Computed values

At the revPBE level, the (10-10) surface of hexagonal diamond (carbon) (8.7 Å thick hydrogen-passivated film) shows a calculated smallest direct gap of 2.125 eV. Experiment gives bulk C (diamond) a smallest direct gap of 7.3 eV (E0' transition).

According to r²SCAN, the (11-20) surface of Rb2PdC2 in P-3m1 (10.7 Å film) has a calculated smallest direct gap of 1.440 eV. Measurements on bulk Rb2PdC2 (P-3m1) find a smallest direct gap of 2.77 eV (powder, diffuse reflectance).

According to HSE06@PBE, the (11-20) surface of Zn2SeTe in P3m1 (8.2 Å film) has a calculated smallest direct gap of 2.891 eV. When bulk ZnSe0.5Te0.5 (alloy, F-43m) is measured, the band gap is 2.3 eV.

At the HSE level, Zn2NCl(100) in No. 33 (film 9.1 angstroms in thickness) shows a calculated smallest direct gap of 3.147 eV. Experiment gives bulk Zn2NCl (Pna21) a band gap of 3.21 eV.